With r2SCAN meta-GGA, we obtain for an isolated sheet of TaMoSe4 (Cm, No. 8) (2 layers) a workfunction of 5.60 eV.

Calculations on L10 NiPt(110) surface (P4/mmm, No. 123) (3.8 Å film) with DFT (PBE) yield a workfunction of 5.41 eV.

Calculations on B2 CoAl(110) surface (Pm-3m, No. 221) (16.2 Å film) with DFT (PBEsol) yield a workfunction of 4.88 eV.

With DFT-LDA, we obtain for TaSiAs(100) surface (P4/nmm, No. 129) (7.0 Å film) a workfunction of 4.73 eV.

Calculations on a slab model of the (001) surface of YN (about 7 Å thick, with In for the outermost Y) with DFT-LDA (remark: doubtful) yield a workfunction of 5.21 eV.

With DFT (PBEsol), we obtain for CuSe2(001) surface (Pa-3, No. 205) (9.1 Å film) a workfunction of 5.08 eV.

Calculations on CrF2(010) surface (P2_1/c, No. 14) (9.3 Å film) with DFT (PBEsol) yield a workfunction of 4.29 eV.

Calculations on a sheet of rhombohedral graphite (C) (R-3m) (2 layers) with rev-vdW-DF2 (remark: doubtful) yield a workfunction of 4.45 eV. Experimentally, C (graphene, P63/mmc) has a work function of 4.31 eV (monolayer, film, 300 K, scanning Kelvin probe microscopy with gold-calibrated tip).

Calculations on Li2ZnSi3(11-20) surface (P3m1, No. 156) (6.1 Å film) with DFT (PBE) yield a workfunction of 4.38 eV.

With DFT (PBEsol), we obtain for the (100) surface of PdNi (C2/m) (12.8 Å film) a workfunction of 5.18 eV.

Calculations on ThCr2Si2-type SrCo2P2(101) surface (3.5 Å film) with DFT (PBEsol) yield a workfunction of 4.57 eV.

Calculations on the (11-20) surface of TaMoC2 (P-6m2) (8.9 Å film) with r2SCAN meta-GGA yield a workfunction of 4.09 eV.